Computed values

Formula  Symmetry  System  experiment  Functional  Cell volume per atom [Å3/atom]
Co8PtIr  P3m1  -  -  DFT-PBEsol  11.5
PdIr2Si2  P-3m1  -  -  DFT (LDA)  14.2
orthorhombic iron disilicide  -  -3% biaxial strain in the (100) plane  unstrained FeSi2 (Cmce): volume 12.54 Å³/atom (diffraction)  PET-MAD-S 1.6 (machine-learned potential)  11.6
Cd3Zn2Se3Te2  R3m  at 1 GPa  -  DFT-PBEsol  22.2
Nb11Mo  Cmmm  -  -  HSE12s  17.6
Mn3Ir  Pm-3m  -  -  DFT-PBEsol  11.4
δ-Pd2Al3  P-3m1  -  -  DFT (r2SCAN)  15.9
Co3PtCu4  P2/m  -1.6% biaxial strain in the (001) plane  -  PET-OMat-S (machine-learned potential)  12.0
Ru2CuAl3  P4/mmm  -  -  DFT (r2SCAN)  13.2
BaIn2O4  P21/m  -0.8% biaxial strain in the (100) plane  unstrained BaIn2O4 (P21/c): volume 14.68 Å³/atom (diffraction)  SevenNet-0 (machine-learned potential)  16.2
Hf4AuHgC2  P-6m2  -  -  LAK  17.3
MgAl2B6  P6/mmm  -  -  AM05  8.6